tetragonal diiron boride, (310) face by RPBE => surface energy 2.64 J/m²
Hf7RuPd16Sn8 in Fm-3m by r²SCAN => formation energy -0.63 eV per atom
Chevrel Mo3Se4 by HSE06 => computed band gap 0.00 eV [expt.: band gap 0 eV (Chevrel phase, a metal, no gap)]
Ni2Sn in P6_3/mmc, (10-10) face, no spin by r²SCAN+rVV10 (remark: perhaps lowered by a distortion) => surface energy 1.60 J/m²
HfZr2N4 in Pnma by a calculation of effective masses (r²SCAN on HSE06's structure, without spin-orbit coupling) => distance from the holes' edge to the other spin's 0.00 eV
zinc arsenate (Zn3(AsO4)2) in P2_1/c, (011) face by r²SCAN+rVV10 => surface energy 0.58 J/m²
Hf3Nb2Ge3 in P6_3/mcm by r²SCAN => volume 18.1 Å³ per atom
orthorhombic Ca2Si in Pnma by r²SCAN+rVV10 => formation energy -0.56 eV per atom [expt.: formation enthalpy -168 kJ/mol (powder, 298 K, Knudsen effusion mass spectrometry and microbalance)]
Sr2PdAl2 in C2/c by r²SCAN => net magnetic moment 0.00 μB per atom
SmCo2Si2 in I4/mmm by PBEsol => shear modulus 98 GPa, Young's modulus 243 GPa
BaPr2NiO5 in Immm, (010) face by HSE06, as a correction to r²SCAN+U+rVV10 (remark: about 0.8 eV less on a face of like energy; 4f levels left out) => ionisation energy by HSE06 5.97 eV, electron affinity by HSE06 at the most stable face 2.54 eV
CaPt3As in P4/nmm, (001) face by the study of adsorption in HSE06 (starting from r²SCAN's structures) => adsorption energy of S by HSE06 -1.816 eV